Computed values

Calculations on Nb2SSe2Te [P3m1] with r2SCAN+D3(BJ) yield a volume of 22.6 Å³ per atom.

With PBE, we obtain for Al2LuYO6 [I-42m] (in the unit cell of LaLuAl2O6) a theoretical band gap of 3.74 eV.

With SevenNet-0+D3(BJ) (machine-learned potential), we obtain for glaserite-type MgBaNa2P2O8 [P-3m1] a volume of 12.3 Å³ per atom. When MgBaNa2P2O8 (P-3) is measured, the volume is 12.17 Å³/atom (diffraction).

Calculations on a 2D sheet of germanium(II) sulfide (GeS) (in-plane uniaxial ε = +1.6%, ⊥ shortest lattice translation) with LDA yield an ionization energy of 5.05 eV.

With MACE-MPA-0+D3(BJ) (machine-learned potential), we obtain for Li2AsTaO6 [R3] a bulk modulus of 90 GPa.

Calculations on AlInTa4C2 [P-6m2] with PBEsol yield a density of states within about 0.2 eV of the Fermi level of 0.385 states/eV per atom.

Calculations on Sr2GeVO6 [P-3m1] with HSE03 yield a largest spin moment on one atom of 0.786 μB.

With PBEsol0, we obtain for Ti2PbSrO6 [Cmcm] a theoretical band gap of 3.33 eV. Experiment gives Pb0.5Sr0.5TiO3 (alloy) an optical gap of 3.55 eV (film).